Within r²SCAN, IrC4N2H4Br2 in Cmmm (remark: doubtful: a missing or small moment may come from starting with too little spin, or none) is found to have a theoretical band gap Eg of 0.00 eV.

Within r²SCAN, MnCo2Sn in Fm-3m (+1% biaxial strain in the (111) plane) is found to have a theoretical band gap Eg of 0.00 eV.

Within HSE06, Hf₂ZrCo in #36 (uniaxial strain ∥ [100]: -0.8%) is found to have a theoretical band gap Eg of 0.00 eV.

ordered GaSc₀.₅Al₁.₅N₂P in #8 ((001)-plane biaxial strain: +2%) was studied in HSE06, where its theoretical band gap Eg equals 0.80 eV.

Ga₂Al₂NAs₃ in #156 was studied in mBJ (remark: doubtful: so small a gap may close between the k-points), where its theoretical band gap Eg equals 0.04 eV.

Within LDA, Ba3Mg2Cu2Sb4 in P-3m1 is found to have a theoretical band gap Eg of 0.21 eV.

ordered Mg₀.₃₇₅Hg₀.₁₂₅Zn₀.₅Se in #156 ((0001)-plane biaxial strain: -3%) was studied in HSE06, where its theoretical band gap Eg equals 1.45 eV.

IrAgS₄ in #10 was studied in PBE0, where its theoretical band gap Eg equals 1.21 eV.

gold(III) chloride (AuCl₃) in #14 was studied in GW (G₀W₀@r²SCAN), where its theoretical band gap Eg equals 3.16 eV.

Within PBEsol+DMFT, ordered Ba₀.₅Ca₀.₅Mn₂As₂ in #6 ((001)-plane biaxial strain: -1%) is found to have a theoretical band gap Eg of 0.00 eV.

Within DSH, Li₂HgGeS₂Se₂ in #42 is found to have a theoretical band gap Eg of 2.64 eV.

Within WC, MgZrFeGe₂ in #12 is found to have a theoretical band gap Eg of 0.00 eV.

Within HISS, Ti₂Nb₂CrN₅ in #166 (R-3m configuration, 43% heteroatomic pairs) is found to have a theoretical band gap Eg of 0.00 eV.

ordered In₀.₆₂₅Al₀.₁₂₅Ga₀.₂₅P₀.₁₂₅As₀.₈₇₅ in #6 was studied in B3PW91, where its theoretical band gap Eg equals 1.03 eV.

Within LDA, TiBi2FeO6 in R-3 is found to have a theoretical band gap Eg of 0.00 eV.

Within PBEsol+U, ordered ZrSi₀.₅Ge₀.₅O₄ in #119 is found to have a theoretical band gap Eg of 4.66 eV.

Within PBEsol+DMFT, TiAu₂Ag₆ in #2 (lattice parameters set to MnAu₂Ag₆ values) is found to have a theoretical band gap Eg of 0.00 eV.

In experiments on SnNi3 (P63/mmc), the band gap is 0 eV (metallic, no gap). Cu3Au-type SnNi₃ was studied in HSE06, where its theoretical band gap Eg equals 0.00 eV.

Within PBEsol+U, V₂MoO₈ in #35 (uniaxial strain ∥ [100]: +0.75%) is found to have a theoretical band gap Eg of 1.16 eV.

Within GLLB-SC, PbCdZnSe₃ in #156 is found to have a theoretical band gap Eg of 2.04 eV.

Sc₃CoAg₂ in #65 ((001)-plane biaxial strain: +1.2%) was studied in PBEsol, where its theoretical band gap Eg equals 0.00 eV.

Al₄P₃Bi in #121 was studied in r²SCAN+D4, where its theoretical band gap Eg equals 1.07 eV.

Experimentally, WSSe (R3m) has an optical gap of 1.84 eV (film, 1 layer, photoluminescence band centre). WSSe in #156 (P3m1 configuration, 20% heteroatomic pairs) was studied in LDA, where its theoretical band gap Eg equals 0.74 eV.

Within PBEsol+DMFT, ordered Hf₂Fe₂CoRhAl₀.₅In₁.₅ in #42 is found to have a theoretical band gap Eg of 0.00 eV.

Within LDA, K₅AgO₂Se in #123 (uniaxial strain ∥ [001]: +1%) is found to have a theoretical band gap Eg of 1.43 eV.

Ti₃Fe₂Pd in #123 was studied in LDA, where its theoretical band gap Eg equals 0.00 eV.

Ti2Cu2GeSiSb2 in P-4m2 (on the lattice of Zr2Cu2GeSiSb2) was studied in r²SCAN, where its theoretical band gap Eg equals 0.00 eV.

Within HSE06, KAlSe₂ in #140 ((001)-plane biaxial strain: +2.4%) is found to have a theoretical band gap Eg of 3.84 eV.

Within HSE06, Sn₃Br₂I₄ in #164 (under 4 GPa) is found to have a theoretical band gap Eg of 1.89 eV.

Cd₅ZnSTe₅ in #25 was studied in M05, where its theoretical band gap Eg equals 2.39 eV.

ordered Mg₀.₂Cd₀.₄Zn₀.₄O in #119 was studied in HSE06, where its theoretical band gap Eg equals 1.93 eV.

In experiments on GaP0.6As0.4 (alloy, F-43m), the band gap is 2.1 eV (300 K). ordered GaP₀.₆As₀.₄ in #5 was studied in HSEsol, where its theoretical band gap Eg equals 2.07 eV.